DFT results

formula  space group  case  method  result  lab value
AlB2-type LuB2  -  -  PBE  mean density of states in a window of roughly ±0.2 eV centred on EF 0.287 states/eV per atom; Fermi velocity averaged over the Fermi surface 6.865 10⁵ m/s  -
V  Im-3m  +1% biaxial strain in the (001) plane  PBEsol  phonon-limited in-plane resistivity ρab at 300 K 25.11 μΩ·cm; phonon-limited electrical resistivity ρc at 300 K 24.45 μΩ·cm; electron mean free path (EMFP) at 300 K 1.566 nm  unstrained V (Im-3m): resistivity 20.2 μΩ cm (300 K); unstrained V (bcc, Im-3m): resistivity 20 μΩ cm (300 K)
tetragonal Al2IrRh  P4/mmm, #123  -  PBEsol  mean density of states in a window of roughly ±0.2 eV centred on EF 0.283 states/eV per atom; Fermi velocity averaged over the Fermi surface 4.519 10⁵ m/s; Voigt–Reuss–Hill shear modulus 105.9 GPa; Young's modulus (Voigt–Reuss–Hill average) 275.5 GPa; C11 338.2 GPa; C12 173.0 GPa  -
hcp Y  P63/mmc  +1.5% biaxial strain in the (0001) plane, other dimensions held  MEAM (force field)  E_strained − E_unstrained 4.805 meV/atom; average in-plane stress (σxx + σyy)/2 (tensile > 0) 1.498 GPa  -
orthorhombic VTa3C4  Cmmm, #65  -  r2SCAN  min. optical phonon freq. at Γ (imag. as negative) -27.14 cm⁻¹  -
zinc-blende SiC  -  -1% uniaxial strain along [001]  LDA  cell volume per atom 10.1 Å^3/atom  unstrained SiC (F-43m): volume 10.35 Å³/atom (diffraction)
tetragonal ZrHfCAs  P4/mmm, #123  -  SevenNet-0 (machine-learned potential)  min. optical phonon freq. at Γ (imag. as negative) -156.9 cm⁻¹  -
tetragonal MgKSb  P4/nmm, #129  -  LAK  theoretical electronic band gap 1.71 eV  -
rhombohedral Ga2PAs  R-3m, #166  -  PBEsol  ρ(300 K) 24.0 μΩ·cm  -
hexagonal InAg2Au  P-6m2, #187  -  PET-OMat-S (machine-learned potential)  Voigt–Reuss–Hill shear modulus 15.31 GPa; Young's modulus (Voigt–Reuss–Hill average) 42.96 GPa; C11 79.67 GPa; C12 61.91 GPa; C13 76.81 GPa; C33 115.5 GPa  -
tetragonal AlCuTi  I4mm, #107  -  PBEsol  ρ(300 K) 23.0 μΩ·cm  -
rhombohedral MoB2  -  -  PBEsol  phonon-limited in-plane resistivity ρab at 300 K 12.78 μΩ·cm; phonon-limited electrical resistivity ρc at 300 K 6.168 μΩ·cm; λe-ph 0.377; electron mean free path (EMFP) at 300 K 9.901 nm  MoB2 (hexagonal, P6/mmm): resistivity 45 μΩ cm; MoB2 (phase not stated): resistivity 45 μΩ cm (293 K)
Nb2WCN2  P3m1  -  PBEsol  C33 822.8 GPa; C44 247.2 GPa; direction-averaged Drude plasma frequency 1.987 eV; Drude ħω_p (ab-plane component) 2.277 eV; intraband plasma energy for polarisation parallel to the c axis 1.214 eV; direction-averaged ρλ 38.19 10⁻¹⁶ Ω m²  -
tetragonal Pd2CaP2  I4/mmm, #139  -  r2SCAN  cell volume per atom 16.7 Å^3/atom  -
monoclinic GeO2  Cc, #9  -  PBEsol  θD from the mean sound velocity 241.5 K  GeO2 (tetragonal, P42/mnm): Debye temperature 870 K
rock-salt BaTe  Fm-3m  -  r2SCAN  hole effective mass (harmonic mean over directions) 0.431 m_0  -